Calculated properties

We ran PBE on 3R-TaS2 and found that its theoretical band gap is 0.00 eV.
When Y2Sc3In2N7 [R3m] (-1% biaxial strain in the (0001) plane) is calculated with PBEsol, the strain normal to the (0001) plane is 0.551 %.
When L10 NiCu (biaxially strained by +4.5% in the (100) plane) is calculated with PBEsol (remark: doubtful), the density of states within about 0.2 eV of the Fermi level is 1.212 states/eV per atom.
When Al2NP [P3m1, no. 156] is calculated with PBE, the density is 2.691 g/cm³, the mean distance to the nearest neighbour is 2.037 Å, the lattice constant a is 3.487 Å, the lattice constant c is 5.800 Å and the mean distance from the Al site to its first shell of neighbours is 2.099 Å.
We ran PBE+D3(BJ) on Cu2PBr [P-6m2] (at 4 GPa) and found that its density of states within about 0.4 eV of the Fermi level is 0.336 states/eV per atom.
We ran PET-OMAD-S (machine-learned potential) on Ge5Si [Imm2, no. 44] (biaxially strained by -0.75% in the (001) plane) (remark: without LO-TO splitting) and found that its highest zone-center phonon frequency is 384 cm⁻¹.
When SiIn [Pm-3m, no. 221] is calculated with PET-MAD-S 1.6 (machine-learned potential), the energy relative to the I-4m2 structure is 140.7 meV/atom.
We ran PBE0 on ordered Sc0.75Al0.25N [I4/mmm, no. 139] (biaxially strained by +1% in the (001) plane) and found that its theoretical band gap is 2.07 eV.
We ran PBE+D3(BJ) on Al3B5As8 [Pm, no. 6] (at p = 1.5 GPa) and found that its volume is 15.9 Å³ per atom.
When ordered Sc0.25In0.75N [Pm-3m, no. 221] is calculated with PET-OMAD-S (machine-learned potential), the longitudinal speed of sound in a polycrystal is 6.592 km/s, the transverse speed of sound in a polycrystal is 3.789 km/s and the elastic Debye temperature is 543.3 K.
When ordered Zr0.25Ti0.75Si0.75Ge0.25 [Pm, no. 6] is calculated with PBE, the density of states within about 0.2 eV of the Fermi level is 0.363 states/eV per atom.
When SrAl2HfO6 [I-42m, no. 121] is calculated with r2SCAN, the formation energy is -3.29 eV per atom.
We ran PET-OMat-S (machine-learned potential) on Pd6MoSi6 [P6/mmm] and found that its formation energy is -0.26 eV per atom.
We ran PBE on TaNb2WC2 [P3m1, no. 156] (biaxially strained by -2% in the (0001) plane) and found that its lattice constant a is 3.055 Å, its lattice constant c is 19.78 Å, its density is 11.94 g/cm³, its mean distance to the nearest neighbour is 2.156 Å, its shortest distance from W to its first shell of neighbours is 2.124 Å and its longest distance from W to its first shell of neighbours is 2.125 Å.
When BeZnSeTe [R3m, no. 160] is calculated with PBEsol, the lowest optical phonon at the zone centre (negative if imaginary) is 61.06 cm⁻¹.
We ran PBE+D3(BJ) on NbWMo2S8 [Imm2] (+1.5% biaxial strain in the (010) plane) and found that its theoretical band gap is 0.00 eV.
We ran PET-OMAD-S (machine-learned potential) on B3PAsSb [P3m1, no. 156] and found that its bulk modulus is 130 GPa.
When zinc-blende ZnS [F-43m, no. 216] (biaxially strained by +2% in the (111) plane) is calculated with Stillinger-Weber (force field), the volume is 20.1 Å³ per atom. Experiment gives unstrained ZnS (F-43m) a volume of 20.51 Å³/atom (diffraction).
When ordered ZnS0.8Se0.2 [I-4m2, no. 119] (biaxially strained by -2.4% in the (001) plane) is calculated with PBEsol, the hole mass (harmonic mean over directions) is 0.344 m_e, the energy relative to the unstrained cell is 7.116 meV/atom and the mean in-plane stress, positive in tension is -2.318 GPa.
We ran MACE-MPA-0 (machine-learned potential) on BiAlO3 [R32] and found that its volume is 12.5 Å³ per atom.
When Cu (under uniaxial strain of +0.8% in the [110] direction) is calculated with EAM (force field), the energy relative to the unstrained cell is 0.282 meV/atom and the uniaxial stress, positive in tension is 0.939 GPa.
We ran optB88-vdW on ordered W0.25Mo0.75N [P-3m1, no. 164] (biaxially strained by +3% in the (0001) plane) and found that its density of states within about 0.2 eV of the Fermi level is 0.416 states/eV per atom.
We ran r2SCAN on Ba2LaSbO6 [R-3, no. 148] (remark: doubtful) and found that its mean electron effective mass is 0.68 electron masses.
We ran MACE-MPA-0 (machine-learned potential) on W6PtAl [Pm-3, no. 200] and found that its formation energy is -0.05 eV per atom.